Calculated properties

hexagonal Zn$_5$N$_3$ in P6$_3$/mmc | r2SCAN | volume: 13.2 Å³ per atom
hexagonal SnCoHf in P$\bar{6}$2m | r2SCAN | volume: 17.2 Å³ per atom
rhombohedral TiSi$_2$N$_4$ in R$\bar{3}$ | r2SCAN | volume: 11.5 Å³ per atom
orthorhombic MnTe$_2$ in Pnnm | r2SCAN | volume: 28.5 Å³ per atom; vs lab value: MnTe2 (Pa-3): volume 27.89 Å³/atom (diffraction)
Ni2NbSi in P63/mmc | r2SCAN | volume: 12.5 Å³ per atom
hexagonal PdNiGe in P$\bar{6}$2m | r2SCAN | volume: 13.4 Å³ per atom
tetragonal Bi$_2$CdMnCs in P4$_2$/mmc | r2SCAN | volume: 35.0 Å³ per atom
Ge5SiO12 in P-1 | r2SCAN | volume: 8.9 Å³ per atom
rhombohedral HfNiS$_3$ in R3c | r2SCAN+rVV10 | volume: 18.6 Å³ per atom
cubic MoScN$_2$ in Fd$\bar{3}$m, no spin | r2SCAN | volume: 10.4 Å³ per atom
monoclinic NbLi$_3$O$_4$ in C2/m | r2SCAN | volume: 10.7 Å³ per atom; vs lab value: NbLi3O4 (I23): volume 9.36 Å³/atom (diffraction)
rhombohedral PtSr$_3$C$_2$ in R$\bar{3}$m | r2SCAN | volume: 21.5 Å³ per atom
orthorhombic Al$_2$BeSiN$_4$ in Pmn2$_1$ | r2SCAN | volume: 9.4 Å³ per atom
MgMn2Rh2P4 in P21/m | r2SCAN+rVV10 | volume: 14.2 Å³ per atom
monoclinic WRb$_4$S$_5$ in P2$_1$ | r2SCAN | volume: 36.1 Å³ per atom
monoclinic Th$_2$C$_2$Sb in C2/c | r2SCAN | volume: 22.3 Å³ per atom